Calculated properties

Crystal; Symmetry; System; Functional; Remark; Result; experiment
TaPdZn2; P4/mmm; -; DFT-HSE06; -; heat of formation -0.30 eV/atom; -
F; C2/m; under an applied pressure of 3 GPa; HSE06+D3; -; calculated smallest valence-to-conduction band gap at the same k-point 5.719 eV; -
Ti2GaB6; R-3m; -; PBEsol+DMFT; -; "maximum dynamically screened moment of a d shell in the paramagnetic state 0.034 Bohr magnetons; largest unscreened (instantaneous) d-shell local moment 1.566 Bohr magnetons; m*/m_band 1.095"; -
YAuSi; P63mc; -; DFT-PBEsol; -; atomic volume 19.9 Å³/atom; volume = 20.03 Å³/atom (diffraction)
VMo2W3; P4/mmm; -; DFT-r2SCAN; without LO-TO splitting; highest phonon wavenumber at q = 0 (without LO–TO splitting) 325 cm^-1; -
AgTlTe; Pnma; (001)-plane biaxial strain: -0.8%; DFT-HSE06; -; "unit-cell parameter a 8.683 Å; lattice parameter b 4.873 Å; c 8.113 Å; D_calc 8.511 g/cm3; mean distance to the closest neighbouring atom 3.017 Å; distance from tellurium to the closest atom in its first coordination shell 2.836 Å"; AgTlTe (Pnma): a = 8.754, b = 4.854, c = 7.75 Å (diffraction, on the paper's own axes)
ZrAgAl; P-6m2; -; DFT-HSE06; doubtful: it includes the strain energy of another functional's geometry; heat of formation -0.32 eV/atom; -
HfTaNbC3; P3m1; (11-20)-plane biaxial strain: -1.2%; vdW-DF; -; D(E) averaged from about 0.2 eV below to about 0.2 eV above E_F 0.279 states/eV per atom; -
Ru5Pt; P-62m; -; DFT-PBEsol; -; bulk resistivity at room temperature 15.9 μΩ·cm; -
CrPb4; Im-3m; -; MACE-MPA-0 (machine-learned potential); not the ground state; "longitudinal acoustic velocity (polycrystalline average) 2.184 km/s; isotropic aggregate V_S 1.076 km/s; Debye temperature from elastic constants 115.3 K"; -
Mg4CuGa; I422; -3% biaxial strain in the (100) plane; DFT-r2SCAN; -; lowest q = 0 optical phonon frequency ν_opt (minus sign if imaginary) 106.8 cm^-1; -
Zr3RuAl3Sn2; P-62m; -; DFT-r2SCAN; -; calculated band gap 0.00 eV; -
H3SBr; R3m; -; PBEsol+D4; -; lowest q = 0 optical phonon frequency ν_opt (minus sign if imaginary) 122.0 cm^-1; -
PdSi2; I4/mcm; constrained to the CoSi2 lattice; HSEsol; -; calculated band gap 0.00 eV; -
MgPtSi; F-43m; -; PBEsol+SOC; -; incompressibility 122 GPa; -
M'-GdTaO4; -; shear strain of +4.5% between the [010] and [100] directions; DFT-r2SCAN; without LO-TO splitting; highest phonon wavenumber at q = 0 (without LO–TO splitting) 810 cm^-1; -
ZrRuRh2B; P4/mmm; -; HSE12+SOC; -; D(E) averaged from about 0.2 eV below to about 0.2 eV above E_F 0.406 states/eV per atom; -
Cd2Zn2Se3Te; C2; -; DFT (LDA); -; atomic volume 25.8 Å³/atom; -
InGa3P2Sb2; P-4m2; -; HSE12; -; calculated band gap 0.92 eV; -
AgGaCl3Br; P1; -2% [100] uniaxial strain; DFT-r2SCAN; without LO-TO splitting; highest phonon wavenumber at q = 0 (without LO–TO splitting) 360 cm^-1; -
Ca4SnN4; P-1; on the lattice of Ca4TiN4; DFT-r2SCAN; -; lowest q = 0 optical phonon frequency ν_opt (minus sign if imaginary) 87.24 cm^-1; -
NbNi6Ge; P-6m2; -; DFT (LDA); -; atomic volume 11.2 Å³/atom; -
Pb3CdTe4; Pmmm; -; AM05; -; atomic volume 32.1 Å³/atom; -
Ca2Na2SeTeF2; P4mm; -; DFT-PBEsol; -; conduction-band effective mass 0.30 m_0; -